| Formula | Space group | Case | Functional | Remark | Magnetic moment [μ_B/atom] | experimental value |
|---|---|---|---|---|---|---|
| cubic Au2GdPb | Fm-3m | - | DFT-r2SCAN | - | 1.8 | - |
| cubic In3MnSr | Pm-3m | [001] axis strained uniaxially by +2% | DFT-r2SCAN | - | 0.0 | - |
| trigonal S2Te4V3 | P3m1 | in the unit cell of Nb3S2Te4 | vdW-DF | - | 0.3 | - |
| hexagonal CoLa | P6_3/mmc | under biaxial strain of -1% in the (0001) plane | DFT-PBEsol | doubtful | 0.3 | - |
| rhombohedral BiFeO3 | R3c | - | TM | - | 0.0 | BiFeO3 (perovskite): saturation moment per atom 0.01 μB (in a saturating field, 5 K, weak ferromagnetism of canted antiferromagnet, epitaxial film, SQUID magnetometry) |
| orthorhombic GeMnO2 | Cmc2_1 | +2% biaxial (010) strain at constant perpendicular cell length | DFT-HSE06 | - | 0.0 | - |
| rhombohedral Al4GdGe2Ni | R-3m | - | DFT-r2SCAN | - | 0.9 | saturation moment per atom 0.8413 μB (polycrystal, in a saturating field, 3 K, VSM magnetisation at 80 kOe) |
| rhombohedral CuIMn2O6 | R3 | - | DFT-HSE06 | - | 0.8 | - |